r²SCAN gives CsRbAs2F8 (C2) a shear modulus (Hill average) of 4.40 GPa, a Young's modulus (Hill average) of 12.13 GPa, a highest zone-centre vibration of the computed cell of 647.1 cm⁻¹, an energy of mixing from CsAsF4 and RbAsF4 in the C2 structure of 0.684 meV/atom, a Poisson's ratio (Hill average) of 0.379 and a longitudinal speed of sound in a polycrystal of 2.500 km/s. r²SCAN predicts that MoZn2Al (P4/mmm) (sheared by +3% between the [100] and [001] axes) has a density of states within about 0.2 eV of the Fermi level of 0.552 states/eV per atom, a mean Fermi velocity of 3.775 10⁵ m/s, an energy relative to the unstrained cell of 4.422 meV/atom and a shear stress of 3.280 GPa. rVV10 predicts that ZrGeS3Se (Cmc21) has a mean electron effective mass of 0.56 m_e. PET-OMAD-S (machine-learned potential) gives In2Al4P5Bi (P3m1) an elastic constant C44 of 25.85 GPa, a Poisson's ratio (Hill average) of 0.311, a longitudinal speed of sound in a polycrystal of 5.100 km/s, a transverse speed of sound in a polycrystal of 2.669 km/s and an elastic Debye temperature of 309.5 K. DFT-LDA gives MoW3O8 (Pm-3m) (remark: doubtful: a missing or small moment may come from starting with too little spin, or none) a net magnetic moment of 0.13 μB/atom. HSE predicts that Mg3Zr2TiN6 (C2/m) has a formation energy of -1.45 eV/atom. GGA-PBEsol predicts that CaAg2Se2 (P-3m1) has a formation energy of -0.83 eV/atom. HSE gives InGa2Al (R-3m) a density of states within about 0.2 eV of the Fermi level of 0.367 states/eV per atom and a mean Fermi velocity of 12.17 10⁵ m/s. r²SCAN predicts that IrRh (R-3m) has a resistivity from phonons at 300 K (in the basal plane) of 5.590 μΩ cm, a resistivity from phonons at 300 K (along c) of 5.891 μΩ cm, an electron-phonon coupling constant λ of 0.440 and an electrons' mean free path at 300 K of 7.006 nm. r²SCAN gives Cs2SI2Cl2Br2 (Fmmm) a density of 4.030 g/cm³, a mean distance to the nearest neighbour of 2.799 Å, a lattice constant a of 9.016 Å, a lattice constant b of 11.87 Å, a lattice constant c of 12.05 Å and a mean distance from Cl to its nearest neighbour of 2.348 Å. optB88-vdW gives CrAu2Pd (P4/mmm) a net magnetic moment of 1.03 μB/atom. DFT-LDA gives CsKAuBi (Ama2) a volume of 35.9 Å³/atom. DFT-LDA gives BaPdCuGa (R3m) a density of states within about 0.2 eV of the Fermi level of 0.641 states/eV per atom and a mean Fermi velocity of 5.026 10⁵ m/s. HSE03 predicts that ZrAgGa (Amm2) has a theoretical band gap of 0.00 eV. r²SCAN+rVV10+SOC gives Ti6HfNb2In3 (Cmmm) ((001) in-plane biaxial strain of -1.2%) a volume of 18.3 Å³/atom. GGA-PBEsol predicts that YSc2GaC (P4/mmm) has a lowest optical phonon at the zone centre (negative if imaginary) of 89.04 cm⁻¹. AM05 gives Cs3RbPb4I12 (Pm) a hole mass (harmonic mean over directions) of 0.808 m_e. r²SCAN+SOC predicts that Ba2HgAuAs2 (P-6m2) has a volume of 28.8 Å³/atom. HSE predicts that SrSnCl6 (Fm-3m) has a theoretical band gap of 3.52 eV. MACE-MPA-0 (machine-learned potential) predicts that LuZr3N4 (Cmmm) (remark: without LO-TO splitting) has a highest zone-center phonon frequency of 520 cm-1. PET-OMat-S (machine-learned potential) predicts that ellisite (Tl3AsS3) (R3m) has a volume of 29.2 Å³/atom. Measurements on Tl3AsS3 (R3m) find a volume of 26.41 Å³/atom (diffraction). MACE-MPA-0 (machine-learned potential) gives Ba2ScRuO6 (Fm-3m) (remark: not the ground state) a formation energy of -2.59 eV/atom. GGA-PBEsol predicts that CsMgAs (P4/nmm) has an elastic constant C13 of 12.21 GPa, an elastic constant C33 of 23.83 GPa, an elastic constant C44 of 12.61 GPa, a Poisson's ratio (Hill average) of 0.193, a longitudinal speed of sound in a polycrystal of 3.186 km/s and a transverse speed of sound in a polycrystal of 1.965 km/s. HSE06+D3(BJ) predicts that Sn3ZrS7Te (P3m1) (remark: doubtful: it includes the strain energy of another functional's geometry) has a formation energy of -0.76 eV/atom. rev-vdW-DF2 gives zinc sulphide (P6222) a formation energy of -0.77 eV/atom. In the lab, ZnS (sphalerite, F-43m) shows a formation enthalpy of -206 kJ/mol (298 K). GGA-PBEsol gives TiCoRuCu (F-43m) a volume of 12.5 Å³/atom. GGA-PBEsol predicts that CsK2I3 (P-3m1) has a bulk modulus of 11 GPa. r²SCAN gives MnCu2Ga (P4/mmm) (remark: not the ground state) a volume of 13.0 Å³/atom. r²SCAN gives Ge3C (R3m) (uniaxial [11-20] strain of -2.25%) (remark: doubtful: the average over energy may be far from the value at the Fermi level itself, and can even change the other way) a density of states within about 0.2 eV of the Fermi level of 0.123 states/eV per atom. EAM (force field) gives ZrWFe2 (P4/mmm) a shear modulus (Hill average) of 85.73 GPa, a Young's modulus (Hill average) of 223.2 GPa, an elastic constant C11 of 292.3 GPa, an elastic constant C12 of 155.8 GPa, an elastic constant C13 of 142.3 GPa and an elastic constant C33 of 239.0 GPa. HSE gives TiCu (Pmma) (remark: doubtful: it relaxed to a cell whose proportions differ from the given one's by over 8%) a net magnetic moment of 0.60 μB/atom. PET-OMAD-S (machine-learned potential) gives Sc3ZnAl3Ge2 (P-62m) a formation energy of -0.62 eV/atom.